{"formula": "PdAgCuIn(11-20)", "sg": "P3m1", "case": "6.1 Å film", "xc": "PW91", "work function [eV]": 4.03}
{"formula": "beta-nickel diarsenide(100)", "case": "11.7 Å film", "xc": "PBE", "work function [eV]": 4.57}
{"formula": "platinum digermanide(100)", "sg": "Pnnm", "case": "14.4 Å film", "xc": "rSCAN", "work function [eV]": 4.94}
{"formula": "Nb2AsP(010)", "sg": "Imm2", "case": "5.1 Å film", "xc": "PBEsol", "work function [eV]": 4.46}
{"formula": "1T-TaS2", "sg": "P-3m1", "case": "sheet, 1 layer", "xc": "PBE", "work function [eV]": 5.07, "observed": "TaS2 (P-3m1): work function 5.2 eV"}
{"formula": "L10 NiFe(110)", "sg": "P4/mmm", "case": "7.0 Å film", "xc": "PBEsol", "work function [eV]": 4.73}
{"formula": "CoPd(11-20)", "sg": "P-6m2", "case": "9.3 Å film", "xc": "PBE+rVV10L", "work function [eV]": 4.60}
{"formula": "MnP-type platinum silicide(100)", "case": "16.8 Å film", "xc": "PBEsol", "work function [eV]": 5.08, "observed": "PtSi (Pnma): work function 4.97 eV"}
{"formula": "NiCu2", "sg": "Fm-3m", "case": "(111) surface, 9.5 Å film", "xc": "PBE", "work function [eV]": 4.98}
{"formula": "silver", "case": "(11-20)-oriented slab, about 7 Å thick", "xc": "PBEsol", "work function [eV]": 4.39}
{"formula": "rutile-type iridium oxide(100)", "case": "11.3 Å film", "xc": "PBE", "work function [eV]": 6.08}
{"formula": "YSc2N3(10-10)", "sg": "P-3m1", "case": "5.7 Å film", "xc": "PBE", "work function [eV]": 3.72}
{"formula": "Ni3Sn4(001)", "sg": "C2/m", "case": "5.0 Å film", "xc": "PBEsol", "work function [eV]": 4.42}
{"formula": "TiPtSi2(100)", "sg": "Pmn21", "case": "7.1 Å film", "xc": "PBE", "work function [eV]": 3.79}
{"formula": "fcc aluminum(110)", "case": "14.2 Å film", "xc": "r²SCAN", "work function [eV]": 4.15, "observed": "work function 4.28 eV (fcc, (110) face)"}
{"formula": "Hf4TiN5(110)", "sg": "I4/mmm", "case": "4.5 Å film", "xc": "PBEsol", "work function [eV]": 2.85}
{"formula": "hcp K", "sg": "P63/mmc", "case": "(0001) surface, 3.9 Å film", "xc": "PBE+D3(BJ)", "remark": "doubtful: the k-mesh, or the interpolation on it, may be too coarse", "work function [eV]": 2.51, "observed": "K (Im-3m): work function 2.2 eV (photoelectric)"}
{"formula": "FeNiB2(100)", "sg": "Pmn21", "case": "7.7 Å film", "xc": "LDA", "remark": "doubtful", "work function [eV]": 5.30}
{"formula": "rocksalt tin selenide(110)", "sg": "Fm-3m", "case": "14.9 Å film", "xc": "PBE", "work function [eV]": 3.89, "observed": "SnSe (Pnma): work function 3.9 eV"}
{"formula": "tantalum phosphide(110)", "sg": "I41md", "case": "8.3 Å film", "xc": "PBEsol", "work function [eV]": 4.10}
{"formula": "TaMoS4", "sg": "Pmmn", "case": "2D form, 1 layer", "xc": "r²SCAN+rVV10", "work function [eV]": 6.11}
{"formula": "In3AsSb2(10-10)", "sg": "P-3m1", "case": "10.6 Å film", "xc": "r²SCAN", "work function [eV]": 4.37}
{"formula": "NbPt2(001)", "sg": "Immm", "case": "4.2 Å film", "xc": "PBEsol", "work function [eV]": 5.49}
{"formula": "BaSrBi(100)", "sg": "Imm2", "case": "10.3 Å film", "xc": "RPBE", "work function [eV]": 2.24}